Benchmark for Zr5Rh2In4 (Pbam)

Volume: calculated: DFT (r2SCAN) 20.56 Å³/atom | expt.: 20.23 Å³/atom (diffraction)